Simulation summary

tetragonal Zr4InSi in P4/mcc was studied in DFT (r2SCAN) (remark: metallic, and in good metals electrons carry most of the heat), where its B/G equals 1.68, its longitudinal sound velocity equals 5.52 km s⁻¹, its transverse acoustic velocity equals 3.18 km s⁻¹, its average elastic wave velocity vm equals 3.53 km s⁻¹, its Debye temperature equals 380 K and its minimum lattice thermal conductivity equals 0.86 W/m·K.

Within r²SCAN+rVV10, rock-salt rubidium chloride in Fm-3m is found to have a B/G of 2.14, a longitudinal sound velocity of 3.25 km s⁻¹, a transverse acoustic velocity of 1.74 km s⁻¹, an average elastic wave velocity vm of 1.95 km s⁻¹, a Debye temperature of 177 K and a minimum lattice thermal conductivity of 0.35 W/m·K. Experiment gives it a longitudinal speed of sound of 3.093 km/s (NaCl structure, polycrystal, derived from elastic constants and density, VRH average), a transverse speed of sound of 1.658 km/s (rock salt, 298 K, Hill average of single-crystal elastic constants, ultrasonic pulse) and a Debye temperature of 161.5 K (NaCl structure, from elastic constants).

orthorhombic tetraindium triselenide (In4Se3) in Pnnm was studied in r²SCAN+rVV10, where its B/G equals 1.85, its longitudinal sound velocity equals 3.13 km s⁻¹, its transverse acoustic velocity equals 1.75 km s⁻¹, its average elastic wave velocity vm equals 1.95 km s⁻¹, its Debye temperature equals 192 K and its minimum lattice thermal conductivity equals 0.40 W/m·K. Experimentally, In4Se3 (Pnnm) has a longitudinal speed of sound of 3.15 km/s (polycrystal, ultrasonic measurement), a transverse speed of sound of 1.81 km/s (polycrystal, ultrasonic measurement), a mean speed of sound of 2.01 km/s (ultrasonic pulse-echo) and a Debye temperature of 198 K (from elastic constants, ultrasonic pulse-echo).

FeNi4Ir in Cmmm was studied in DFT (r2SCAN) (remark: metallic, and in good metals electrons carry most of the heat), where its B/G equals 2.13, its longitudinal sound velocity equals 5.66 km s⁻¹, its transverse acoustic velocity equals 3.04 km s⁻¹, its average elastic wave velocity vm equals 3.40 km s⁻¹, its Debye temperature equals 448 K and its minimum lattice thermal conductivity equals 1.3 W/m·K.

Zr4Au2In5 in P2/m was studied in DFT (r2SCAN) (remark: metallic, and in good metals electrons carry most of the heat), where its B/G equals 1.95, its longitudinal sound velocity equals 4.30 km s⁻¹, its transverse acoustic velocity equals 2.37 km s⁻¹, its average elastic wave velocity vm equals 2.65 km s⁻¹, its Debye temperature equals 284 K and its minimum lattice thermal conductivity equals 0.65 W/m·K.

tetragonal Y2FeNi3P4 in P-4m2 was studied in DFT (r2SCAN) (remark: metallic, and in good metals electrons carry most of the heat), where its B/G equals 2.07, its longitudinal sound velocity equals 6.12 km s⁻¹, its transverse acoustic velocity equals 3.32 km s⁻¹, its average elastic wave velocity vm equals 3.70 km s⁻¹, its Debye temperature equals 454 K and its minimum lattice thermal conductivity equals 1.2 W/m·K.

Within r²SCAN+rVV10, Mn2HfSe6 in C2/m is found to have a B/G of 1.58, a longitudinal sound velocity of 3.17 km s⁻¹, a transverse acoustic velocity of 1.86 km s⁻¹, an average elastic wave velocity vm of 2.06 km s⁻¹, a Debye temperature of 217 K and a minimum lattice thermal conductivity of 0.48 W/m·K.

tetragonal MgPd4Zn2Ge in P4/mmm was studied in DFT (r2SCAN) (remark: metallic, and in good metals electrons carry most of the heat), where its B/G equals 4.69, its longitudinal sound velocity equals 4.40 km s⁻¹, its transverse acoustic velocity equals 1.79 km s⁻¹, its average elastic wave velocity vm equals 2.03 km s⁻¹, its Debye temperature equals 247 K and its minimum lattice thermal conductivity equals 0.74 W/m·K.